First-principles data

GaAlO3 (space group R-3), +1.2% biaxial strain in the (10-10) plane by PBE => calculated minimum direct energy gap 3.671 eV; vs expt.: GaAlO3 (alloy, R-3c): band gap 6.45 eV (film, XPS energy-loss onset)